Formula & Symmetry & Case & measured & Method & Remark & net spin moment [μB/atom] \\
\hline
GdNb₆Sn₅ intermetallic & R-3m, rhombohedral & - & - & PBE+U & - & 0.6 \\
PbCaFeTaO₆ & F-43m, cubic & at 3 GPa & - & LAK & - & 0.2 \\
lithium vanadium oxide (Li₄VO₄) & I-4, tetragonal & - & - & DFT (LDA) & - & 0.1 \\
lithium osmium iron nitride (Li₂OsFeN₆) & R-3, rhombohedral & - & - & optB86b-vdW & - & 0.0 \\
Fe₃Sn intermetallic & P6₃/mmc, hexagonal & - & saturation moment per atom = 1.7 μB (single crystal, 2 K, SQUID magnetometry) & optB86b-vdW & - & 1.6 \\
NaCl-type manganese monotelluride & - & - & - & HSEsol & not the ground state & 2.5 \\
CsFeSe2 & Immm & spins alternating (100) planes & - & DFT-PBE & - & 0.0 \\
titanium vanadium oxide (TiVO₄) & Cmmm, orthorhombic & on the lattice of TiNbO4 & - & SCAN & - & 0.2 \\
strontium cadmium iron oxide (Sr₃CdFe₂O₆) & C2/m, monoclinic & +1.6% biaxial strain in the (100) plane & - & PW91 & - & 0.6 \\
titanium molybdenum vanadium sulfide (TiMo₂VS₈) & P-6m2, hexagonal & - & - & PBE+D3(BJ) & - & 0.1 \\
rhenium silver chloride (ReAg₂Cl₆) & R-3, rhombohedral & -0.8% biaxial strain in the (0001) plane & - & HSE06@PBE & - & 0.3 \\
AgFeOSe & R3m & - & - & SCAN & - & 1.1 \\
Zr3Co3GeSi2 & P-62m & - & - & WC & doubtful & 0.1 \\
Cr3Si4As2 & C222 & - & - & DFT-PBEsol & - & 0.2 \\
CuGaO2 & P3m1 & - & - & DFT (LDA) & - & 0.0 \\
vanadium(IV) sulfide & P6₃mc, hexagonal & on the lattice of SnS2 & - & DFT-HSE06 & - & 0.3 \\